Compound; Space group; System; Theory; Remark; Result; experiment
β-silicon nitride; -; input structure in space group P63/m; SevenNet-l3i5 (machine-learned potential); -; "Hill shear modulus 114.7 GPa; modulus of elasticity (Hill average) 294.6 GPa; elastic modulus C11 385.4 GPa; elastic modulus C12 179.0 GPa; elastic modulus C13 105.4 GPa; elastic modulus C33 499.2 GPa"; shear modulus 120 GPa (β, ceramic, sintered with 2 wt% Al2O3 and 6 wt% Y2O3, over 99.5% dense), Young's modulus 317 GPa (ceramic, hot-pressed with MgO additive), C11 433 GPa (β, single crystal), C12 195 GPa (β, single crystal), C13 120 GPa (β), C33 600 GPa (β, single crystal, single-crystal grains in sintered ceramic)
MoTi2N3; P-3m1; -; SevenNet-0 (machine-learned potential); -; "Hill shear modulus 90.93 GPa; modulus of elasticity (Hill average) 247.1 GPa; elastic modulus C11 406.6 GPa; elastic modulus C12 210.9 GPa; elastic modulus C13 249.6 GPa; elastic modulus C33 390.1 GPa"; -
Sn3Si; P-4m2; -; DFT-PBEsol; -; "Hill shear modulus 26.81 GPa; modulus of elasticity (Hill average) 68.17 GPa; elastic modulus C11 87.88 GPa; elastic modulus C12 24.41 GPa; elastic modulus C13 36.52 GPa; elastic modulus C33 76.72 GPa"; -
CuAu-ordered Ga2SbAs; P-4m2; -; SevenNet-l3i5 (machine-learned potential); -; "Hill shear modulus 23.36 GPa; modulus of elasticity (Hill average) 60.38 GPa; elastic modulus C11 82.66 GPa; elastic modulus C12 26.62 GPa; elastic modulus C13 36.39 GPa; elastic modulus C33 71.85 GPa"; -
ScInN2; P-6m2; -; DFT-PBEsol; -; "Hill shear modulus 60.86 GPa; modulus of elasticity (Hill average) 161.8 GPa; elastic modulus C11 222.9 GPa; elastic modulus C12 155.8 GPa; elastic modulus C13 103.3 GPa"; -
K2SeBr6; Fm-3m; -; DFT-r2SCAN; -; "Hill shear modulus 7.75 GPa; modulus of elasticity (Hill average) 19.86 GPa; elastic modulus C11 22.40 GPa; elastic modulus C12 11.51 GPa; elastic modulus C44 9.82 GPa"; C11 23.2 GPa (Brillouin scattering / ultrasonics), C12 13.5 GPa (Brillouin scattering / ultrasonics), C44 9.3 GPa (Brillouin scattering / ultrasonics)
Cu; Fm-3m; -; GFN1-xTB (tight binding); -; "Hill shear modulus 17.89 GPa; modulus of elasticity (Hill average) 49.58 GPa; elastic modulus C11 86.84 GPa; elastic modulus C12 64.76 GPa; elastic modulus C44 24.73 GPa; VRH Poisson's ratio 0.385"; shear modulus 46 GPa (99.90% pure), Young's modulus 129.8 GPa (298 K, OFHC grade), C11 168.4 GPa (fcc), C12 121 GPa (fcc, single crystal), C44 75.3 GPa, Poisson's ratio 0.35 (annealed)
ordered Hf0.25Ti0.75Si2; Amm2; -; PET-OMAD-S (machine-learned potential); -; "Hill shear modulus 96.02 GPa; modulus of elasticity (Hill average) 232.0 GPa; VRH Poisson's ratio 0.208; longitudinal sound speed in the polycrystalline material 7.048 km s⁻¹; transverse wave speed c_T in a polycrystalline solid 4.280 km s⁻¹; Debye temperature (elastic) 578.2 K"; -
Zn2HgS2Se; P3m1; -; PET-OMat-S (machine-learned potential); -; "Hill shear modulus 24.27 GPa; modulus of elasticity (Hill average) 63.72 GPa; elastic modulus C11 91.74 GPa; elastic modulus C12 38.17 GPa; elastic modulus C13 35.62 GPa; elastic modulus C33 108.5 GPa"; -
AlGaIn2S6; P-6m2; -; MACE-MPA-0 (machine-learned potential); -; "Hill shear modulus 30.60 GPa; modulus of elasticity (Hill average) 81.64 GPa; elastic modulus C11 119.6 GPa; elastic modulus C12 80.50 GPa; elastic modulus C13 47.06 GPa; elastic modulus C33 149.8 GPa"; -
beta-indium monoselenide; -; -; SevenNet-0+D3(BJ) (machine-learned potential); -; "Hill shear modulus 8.83 GPa; modulus of elasticity (Hill average) 24.32 GPa; elastic modulus C11 60.29 GPa; elastic modulus C12 30.45 GPa; elastic modulus C13 16.38 GPa; elastic modulus C33 53.14 GPa"; -
Ti2ZrBaO7; Imma; -; rigid-ion Morse (force field); -; "Hill shear modulus 89.97 GPa; modulus of elasticity (Hill average) 227.8 GPa; VRH Poisson's ratio 0.266; longitudinal sound speed in the polycrystalline material 7.355 km s⁻¹; transverse wave speed c_T in a polycrystalline solid 4.154 km s⁻¹; Debye temperature (elastic) 590.7 K"; -
ZnPbS2; R-3m; -; DFT-PBEsol; -; "Hill shear modulus 21.43 GPa; modulus of elasticity (Hill average) 58.66 GPa; elastic modulus C11 94.18 GPa; elastic modulus C12 65.94 GPa; elastic modulus C13 57.86 GPa; elastic modulus C33 121.1 GPa"; -
AlSi2NbO8; I-4m2; -; MACE-MPA-0+D3(BJ) (machine-learned potential); -; "Hill shear modulus 33.07 GPa; modulus of elasticity (Hill average) 94.89 GPa; elastic modulus C11 308.1 GPa; elastic modulus C12 243.8 GPa; elastic modulus C13 166.3 GPa; elastic modulus C33 415.8 GPa"; -
Sc3TlC; Pm-3m; -; DFT-PBE; -; "Hill shear modulus 81.78 GPa; modulus of elasticity (Hill average) 191.7 GPa; elastic modulus C11 212.8 GPa; elastic modulus C12 39.89 GPa; elastic modulus C44 78.79 GPa; VRH Poisson's ratio 0.172"; -
AlGaO3; R32; -; MACE-MPA-0 (machine-learned potential); -; "Hill shear modulus 116.8 GPa; modulus of elasticity (Hill average) 298.4 GPa; elastic modulus C11 410.3 GPa; elastic modulus C12 166.2 GPa; elastic modulus C13 123.2 GPa; elastic modulus C33 372.6 GPa"; -
1T-SnSSe; -; -; PBE+D3(BJ); -; "Hill shear modulus 21.32 GPa; modulus of elasticity (Hill average) 53.17 GPa; elastic modulus C11 113.3 GPa; elastic modulus C12 30.82 GPa; elastic modulus C13 15.47 GPa"; -
lithium arsenide (Li3As); P6_3/mmc; -; WC; -; "Hill shear modulus 33.48 GPa; modulus of elasticity (Hill average) 77.63 GPa; elastic modulus C11 98.16 GPa; elastic modulus C12 19.74 GPa; elastic modulus C13 3.89 GPa"; -
phosphorus tribromide (PBr3); P6_3; -; rev-vdW-DF2; -; "Hill shear modulus 4.46 GPa; modulus of elasticity (Hill average) 11.19 GPa; elastic modulus C11 14.43 GPa; elastic modulus C12 3.47 GPa; elastic modulus C13 5.68 GPa"; -
ScN; P63/mmc; started as P63/mmc; MACE-MPA-0 (machine-learned potential); -; "Hill shear modulus 85.20 GPa; modulus of elasticity (Hill average) 220.9 GPa; energy difference ΔE vs. the rock salt (B1) structure 278.9 meV per atom; VRH Poisson's ratio 0.296; longitudinal sound speed in the polycrystalline material 8.288 km s⁻¹; transverse wave speed c_T in a polycrystalline solid 4.457 km s⁻¹"; -
W3Ti3Sb2; R32; -; PET-MAD-S 1.6 (machine-learned potential); -; "Hill shear modulus 91.23 GPa; modulus of elasticity (Hill average) 233.4 GPa; elastic modulus C11 299.3 GPa; elastic modulus C12 117.2 GPa; elastic modulus C13 120.5 GPa; elastic modulus C33 270.5 GPa"; -
Sn2CuPdNi4; R-3m; -; MACE-MPA-0 (machine-learned potential); -; "Hill shear modulus 28.21 GPa; modulus of elasticity (Hill average) 79.72 GPa; elastic modulus C11 244.5 GPa; elastic modulus C12 126.9 GPa; elastic modulus C13 92.96 GPa; elastic modulus C33 263.8 GPa"; -
CoAgCu2; R-3m; -; EAM (force field); -; "Hill shear modulus 33.95 GPa; modulus of elasticity (Hill average) 93.32 GPa; elastic modulus C11 177.5 GPa; elastic modulus C12 97.50 GPa; elastic modulus C13 85.77 GPa; elastic modulus C33 226.1 GPa"; -
Cu4MgO5; R3m; -; MACE-MPA-0 (machine-learned potential); -; "Hill shear modulus 18.37 GPa; modulus of elasticity (Hill average) 52.59 GPa; elastic modulus C11 175.8 GPa; elastic modulus C12 119.1 GPa; elastic modulus C13 98.22 GPa; elastic modulus C33 171.9 GPa"; -
rock-salt lithium chloride; -; -; SCAN; -; "Hill shear modulus 25.14 GPa; modulus of elasticity (Hill average) 61.54 GPa; elastic modulus C11 66.72 GPa; elastic modulus C12 22.40 GPa; elastic modulus C44 27.34 GPa"; shear modulus 19.23 GPa (rock salt, 295 K, Hill average of single-crystal constants, ultrasonic pulse), Young's modulus 47.97 GPa (NaCl structure, polycrystal, 298 K, Voigt-Reuss-Hill average of single-crystal constants, from single-crystal elastic constants), C11 49.4 GPa (300 K), C12 23.1 GPa (single crystal, 300 K), C44 24.95 GPa (B1, single crystal, 298 K, adiabatic)
Al3NiRhIr; P3m1; -; MACE-MPA-0 (machine-learned potential); -; "Hill shear modulus 70.00 GPa; modulus of elasticity (Hill average) 188.1 GPa; elastic modulus C11 323.7 GPa; elastic modulus C12 147.9 GPa; elastic modulus C13 126.2 GPa; elastic modulus C33 356.9 GPa"; -
PbGe3; Cm; -; MACE-MPA-0 (machine-learned potential); -; "Hill shear modulus 16.24 GPa; modulus of elasticity (Hill average) 43.86 GPa; VRH Poisson's ratio 0.350; longitudinal sound speed in the polycrystalline material 3.312 km s⁻¹; transverse wave speed c_T in a polycrystalline solid 1.590 km s⁻¹; Debye temperature (elastic) 176.4 K"; -
ordered CoGe0.25Si0.75; Pmc2_1; -; GFN1-xTB (tight binding); doubtful: it relaxed to a cell whose proportions differ from the given one's by over 8%; "Hill shear modulus 59.10 GPa; modulus of elasticity (Hill average) 158.4 GPa"; -
PdCoFe4; Pm; -; PET-OMat-S (machine-learned potential); -; "Hill shear modulus 42.97 GPa; modulus of elasticity (Hill average) 118.9 GPa"; -
wurtzite aluminum arsenide; P6_3mc; -; PET-OMAD-S+D3(BJ) (machine-learned potential); -; "Hill shear modulus 33.66 GPa; modulus of elasticity (Hill average) 87.08 GPa; elastic modulus C11 119.1 GPa; elastic modulus C12 53.78 GPa; elastic modulus C13 35.36 GPa; elastic modulus C33 145.3 GPa"; AlAs (F-43m): shear modulus 42.4 GPa, Young's modulus 116 GPa
Al3P2As; Cc; -; MACE-MPA-0+D3(BJ) (machine-learned potential); -; "Hill shear modulus 41.50 GPa; modulus of elasticity (Hill average) 109.3 GPa"; -
ordered Ga0.5Al0.5N; P4/mmm; -; DFT-PBEsol; -; "Hill shear modulus 184.1 GPa; modulus of elasticity (Hill average) 443.0 GPa; elastic modulus C11 545.5 GPa; elastic modulus C12 28.23 GPa; elastic modulus C13 173.6 GPa"; -